Experiment gives O3V2 (C2/c) a band gap of 0.6 eV (at an unstated temperature). corundum O₃V₂ was studied in HSE06, where its calculated band gap equals 0.0 eV.